compound & space group & case & theory & remark & result & experiment \\
\hline
amorphous In-Zn oxide (In:Zn = 1:1) & - & In atom (bonded to 6 O; 3.64 Å from the defect) at an O vacancy holding two H (charge +2; as one H on metal and a hydroxyl; the missing O was bonded to 2 In and 2 Zn; nearest metals Zn at 1.9 Å, In at 2.1 Å, Zn at 2.6 Å, In at 3.0 Å and In at 3.6 Å) & LAK on r2SCAN geometries & such values missed their lab check, which had only other elements; a learned potential made the glass & quadrupole coupling C_Q of ¹¹⁵In 65 MHz & - \\
Al$_3$Ni$_2$ & #164 & D5₁₃ (Ni2Al3 prototype) & RPBE & - & lattice constant a 4.072 Å; lattice constant c 4.942 Å & a = 4.036, c = 4.9 Å \\
gas-phase proton-transfer reaction SiF(OH)$_3$ + H$_2$O → Si(OH)$_4$ + HF & - & - & ωB97M-V//ωB97X-D3(BJ) & - & reaction enthalpy at 298 K 38.5 kJ/mol; Gibbs energy of reaction at 100 °C and 1 bar 46.6 kJ/mol; Gibbs energy of reaction at 200 °C and 1 bar 48.6 kJ/mol; Gibbs energy of reaction at 300 °C and 1 bar 50.5 kJ/mol; Gibbs energy of reaction at 400 °C and 1 bar 52.2 kJ/mol & - \\
Al$_2$SiO$_5$ glass & - & one Kr atom, at one cell's bottleneck, in a ring of 3 Al, 3 Si and 6 O atoms, centred 2.19 Å from the nearest atom of the undisturbed glass, closest contact Kr to O 2.56 Å, at the transition state & r2SCAN+rVV10 & a learned potential made the glass; bonds of the glass change & harmonic wavenumber of the guest with the glass held still (highest mode) 220 cm-1; harmonic wavenumber of the guest with the glass held still (2nd highest mode) 190 cm-1 & - \\